First-principles data

SevenNet-l3i5 (machine-learned potential) gives O4 Si1 Zr1 (space group I-4m2) (biaxial ε∥ = -2.4%, (001) plane) (remark: without LO-TO splitting) a highest phonon wavenumber at q = 0 (without LO–TO splitting) of 797 cm-1. When unstrained O4 Si1 Zr1 (zircon, tetragonal, I41/amd) is measured, the highest zone-centre phonon is 1008 cm⁻¹ (Raman spectroscopy).
PBEsol gives ordered Hf0.5Ti0.5O2 (space group P2_12_12) (+1.5% [100]/[010] shear strain) (remark: without LO-TO splitting) a highest phonon wavenumber at q = 0 (without LO–TO splitting) of 792 cm-1.
MACE-MPA-0 (machine-learned potential) gives Pd1 Pt1 Si2 (space group Pmn2_1) (remark: without LO-TO splitting) a highest phonon wavenumber at q = 0 (without LO–TO splitting) of 349 cm-1.
PBE predicts that Ge1 Mg1 O3 (space group Cm) (remark: without LO-TO splitting) has a highest phonon wavenumber at q = 0 (without LO–TO splitting) of 762 cm-1. When Ge1 Mg1 O3 (R-3) is measured, the highest zone-centre phonon is 722 cm⁻¹ (powder, Raman and infrared spectroscopy).
MACE-MPA-0 (machine-learned potential) gives BaTaO3 (space group Pm-3m) (remark: without LO-TO splitting) a highest phonon wavenumber at q = 0 (without LO–TO splitting) of 472 cm-1.
PBEsol gives ThCr2Si2-type BaRu2As2 (space group I4/mmm) (remark: without LO-TO splitting) a highest phonon wavenumber at q = 0 (without LO–TO splitting) of 283 cm-1.
PET-OMAD-S (machine-learned potential) gives C1 N5 Zr6 (space group C2/m) (remark: without LO-TO splitting) a highest phonon wavenumber at q = 0 (without LO–TO splitting) of 597 cm-1.
PBE predicts that As1 In4 N3 (space group P-43m) (+0.75% [111] uniaxial strain) (remark: without LO-TO splitting) has a highest phonon wavenumber at q = 0 (without LO–TO splitting) of 446 cm-1.
GFN1-xTB (tight binding) gives CuPt-ordered In0.5Ga0.5P (biaxial ε∥ = -2%, (0001) plane) (remark: without LO-TO splitting) a highest phonon wavenumber at q = 0 (without LO–TO splitting) of 354 cm-1. Experimentally, unstrained In0.5Ga0.5P (alloy, F-43m) has a highest zone-centre phonon of 372 cm⁻¹ (infrared transmission).
PET-OMat-S (machine-learned potential) gives Al1 In1 N3 Y1 (space group I4mm) (remark: without LO-TO splitting) a highest phonon wavenumber at q = 0 (without LO–TO splitting) of 716 cm-1.
Stillinger-Weber (force field) predicts that ordered HgSe0.5Te0.5 (space group P-4m2) (in the Cd2SeTe lattice) (remark: without LO-TO splitting) has a highest phonon wavenumber at q = 0 (without LO–TO splitting) of 206 cm-1.
MACE-MPA-0 (machine-learned potential) gives Ge1 O3 Zr1 (space group Pnma) (remark: without LO-TO splitting) a highest phonon wavenumber at q = 0 (without LO–TO splitting) of 606 cm-1.
MACE-MPA-0 (machine-learned potential) gives LiAlHf2O6 (space group P4/mmm) (remark: without LO-TO splitting) a highest phonon wavenumber at q = 0 (without LO–TO splitting) of 808 cm-1.
LDA gives Bi1 Ga1 In1 P1 (space group Pmm2) (remark: without LO-TO splitting) a highest phonon wavenumber at q = 0 (without LO–TO splitting) of 299 cm-1.
MACE-MPA-0 (machine-learned potential) gives Pb3 S2 Se2 Zn1 (space group Cm) (remark: without LO-TO splitting) a highest phonon wavenumber at q = 0 (without LO–TO splitting) of 273 cm-1.
PBEsol predicts that Al1 In2 Lu1 (space group P4/mmm) (remark: without LO-TO splitting) has a highest phonon wavenumber at q = 0 (without LO–TO splitting) of 214 cm-1.
EAM (force field) gives Co2 Cu3 Ni1 (space group P4/mmm) (remark: without LO-TO splitting) a highest phonon wavenumber at q = 0 (without LO–TO splitting) of 302 cm-1.
rSCAN predicts that an isolated sheet of Mo1 Te2 (remark: without LO-TO splitting) has a highest phonon wavenumber at q = 0 (without LO–TO splitting) of 294 cm-1.
MACE-MPA-0 (machine-learned potential) gives Au2 In1 Sb1 (space group P2_1/m) (remark: without LO-TO splitting) a highest phonon wavenumber at q = 0 (without LO–TO splitting) of 132 cm-1.
rev-vdW-DF2 predicts that AlC (space group P63/mmc) (remark: without LO-TO splitting) has a highest phonon wavenumber at q = 0 (without LO–TO splitting) of 655 cm-1.
MACE-MPA-0+D3(BJ) (machine-learned potential) predicts that K2CdH2Br2 (space group P4/mmm) (remark: without LO-TO splitting) has a highest phonon wavenumber at q = 0 (without LO–TO splitting) of 927 cm-1.
MACE-MPA-0 (machine-learned potential) predicts that In1 O3 Ti1 (space group Pm-3m) (remark: without LO-TO splitting) has a highest phonon wavenumber at q = 0 (without LO–TO splitting) of 465 cm-1.
MACE-MPA-0 (machine-learned potential) gives Al2 In1 N5 Sc2 (space group R-3m) (uniaxial ε_[0001] = +2%, ε⊥ = 0) (remark: without LO-TO splitting) a highest phonon wavenumber at q = 0 (without LO–TO splitting) of 646 cm-1.
PBE+D3(BJ) gives Cd1 Mg1 S1 Te1 (space group P3m1) (remark: without LO-TO splitting) a highest phonon wavenumber at q = 0 (without LO–TO splitting) of 358 cm-1.